[DFT (PBEsol)] orthorhombic magnesium germanium nitride, (100) facet, 11.0 Å thick film: nearest-neighbor distance averaged over all atoms = 1.866 Å, slab thickness d between the centres of the outermost atoms = 9.367 Å, shortest interatomic contact = 1.755 Å
[MACE-MPA-0+D3(BJ) (machine-learned potential)] trigonal Ga2AlP2Sb (space group P3m1), Sn incorporated on the P sublattice (next to 1 Al and 3 Ga), sublattice concentration 1/8: substitutional energy = 1.3 eV
[DFT (PBE)] orthorhombic TaW (space group Cmmm), (010) facet, 9.1 Å thick film: work function φ = 4.8 eV
[DFT (PBEsol)] monoclinic Pd5Pt3Ge4Si4 (space group Pm): formation energy = -0.6 eV per atom
[DFT (PBEsol)] orthorhombic Fe2PtNi (space group Pmmm), (110) facet, 8.5 Å thick film: electronic DOS in a window of about ±0.2 eV centered on the Fermi energy = 0.901 states/eV per atom, DOS spin polarization near EF = -58.06 %, maximum spin magnetic moment on a single atom = 2.870 μ_B
[DFT-LDA] orthorhombic CoNiAs2 (space group Pmma): formation energy = -0.3 eV per atom
[optB88-vdW] CoNi2Al3 (space group P-3m1): electronic DOS in a window of about ±0.4 eV centered on the Fermi energy = 0.584 states/eV per atom
[DFT (PBEsol)] hexagonal YCo3NiB (space group P6/mmm): mass density = 7.912 g/cc, nearest-neighbor distance averaged over all atoms = 2.223 Å, lattice parameter along the a axis = 4.874 Å, unit-cell parameter c = 6.838 Å, mean bond length at the Ni site for 2-fold coordination = 2.411 Å, mean bond length at the Co site for 2-fold coordination = 2.029 Å
[PBE+D3(BJ)] WSSe (space group P3m1), Sb substituting for Se (site 2 of 4), 1 in 12: calculated maximum gap around the Fermi energy = 0.357 eV, calculated E_gap (HOMO-LUMO) = 0.000 eV; vs experiment: WSSe (P3m1): optical gap 1.84 eV (film, 1 layer, photoluminescence band centre)
[PW91] orthorhombic ordered Ba0.5Sr0.5HfO3 (space group Imm2) (remark: doubtful: it includes the strain energy of another functional's geometry): formation energy = -3.5 eV per atom
[PBE+D3(BJ)] hexagonal tungsten disulfide (space group P6_3/mmc), 2D sheet, 3 layers thick: cleavage energy Ecl = 0.6 J m⁻²
[DFT (r2SCAN)] cubic nickel oxide (space group Fm-3m) (remark: not the ground state): electronic DOS in a window of about ±0.4 eV centered on the Fermi energy = 0.036 states/eV per atom, DOS spin polarization near EF = 8.58 %
[PBE0] cubic ordered KI0.75Cl0.25 (space group Im-3m): calculated VBM–CBM gap = 5.4 eV
[DFT (PBEsol)] MgCdS2 (space group P3m1), (11-20) surface, 4.1 Å film: ionization energy = 6.5 eV
[DFT-LDA] orthorhombic barium chloride (space group Pnma): calculated VBM–CBM gap = 4.6 eV
[r²SCAN+rVV10] rock-salt RbF (space group Fm-3m), neutral F vacancy, 32-atom cell: cell spin magnetic moment = 1 μ_B, maximum spin magnetic moment on a single atom = 0.019 μ_B
[WC] ordered In0.5Ga0.5Se0.5Te0.5, Pb incorporated on the Ga sublattice in a sheet, sublattice concentration 1/9 (remark: doubtful): work function φ = 4.7 eV
[r²SCAN+D3(BJ)] tetragonal ordered SrZr0.5Ti0.5O3 (space group I4/m), (100) facet, 5.6 Å thick film: ionization energy = 5.7 eV
[DFT (PBEsol)] monoclinic CdSe2O5 (space group C2/c), (001) facet, 10.4 Å thick film: EA = 3.5 eV
[DFT-LDA] hexagonal MnCoGe2 (space group P6/mmm): electronic DOS in a window of about ±0.4 eV centered on the Fermi energy = 0.726 states/eV per atom, DOS spin polarization near EF = 16.89 %, maximum spin magnetic moment on a single atom = 1.492 μ_B
[HSE06@PBE] ferroelectric LiNbO3 (space group R3c), (11-20) surface, 5.1 Å film: calculated VBM–CBM gap = 5.5 eV; vs experiment: bulk LiNbO3 (R3c): band gap 4.0 eV (approximate value)
[DFT (r2SCAN)] tetragonal CuAgBr2 (space group P-4m2): lattice parameter along the a axis = 4.093 Å, unit-cell parameter c = 6.245 Å
[r²SCAN+rVV10] orthorhombic Al2B4P5N (space group C222) (remark: doubtful: it includes the strain energy of another functional's geometry): formation energy = -0.2 eV per atom
[vdW-DF-C09] MgZnO2 (space group P4/mmm), (110) surface, 4.3 Å film: ionization energy = 4.6 eV
[DFT-LDA] NaCl-type strontium oxide, (110) facet, 7.2 Å thick film: ionization energy = 3.5 eV
[DFT (PBEsol)] Bh CoPt (space group P-6m2), (11-20) surface, 6.7 Å film: electronic DOS in a window of about ±0.2 eV centered on the Fermi energy = 1.379 states/eV per atom, DOS spin polarization near EF = -71.03 %, maximum spin magnetic moment on a single atom = 1.983 μ_B
[PBE+U] NaLiTaNbO6 (space group R3), Mn substituting for Na, 1 in 4 (remark: doubtful: the moment doesn't fit the electron count, so bands are partly filled on this k-mesh): cell spin magnetic moment = 5.156 μ_B, maximum spin magnetic moment on a single atom = 4.625 μ_B
[DFT (PBEsol)] GeSi2 (space group P3m1): formation energy = 0.0 eV per atom
[DFT (r2SCAN)] rhombohedral PbSnSSe (space group R3m), (11-20) facet, 4.3 Å thick film: EA = 3.3 eV
[DFT (PBE)] L12 PtFe3 (space group Pm-3m): lattice parameter along the a axis = 3.735 Å, mass density = 11.55 g/cc, nearest-neighbor distance averaged over all atoms = 2.641 Å, shortest interatomic contact = 2.641 Å; vs experiment: a = 3.73 Å (L1_2 cubic)
[DFT (r2SCAN)] cubic molybdenum ditelluride (space group Pa-3) (remark: doubtful: it includes the strain energy of another functional's geometry): formation energy = -0.1 eV per atom; vs experiment: MoTe2 (P21/m): formation enthalpy -84 kJ/mol, or -0.2902 eV/atom (powder, 298.15 K, quoted from O'Hare and Hope)
[PBEsol+D3] trigonal Mg2ZnS3 (space group P-3m1), Al incorporated on the Zn sublattice, sublattice concentration 1/4 (remark: doubtful): cell spin magnetic moment = 0.329 μ_B, maximum spin magnetic moment on a single atom = 0.050 μ_B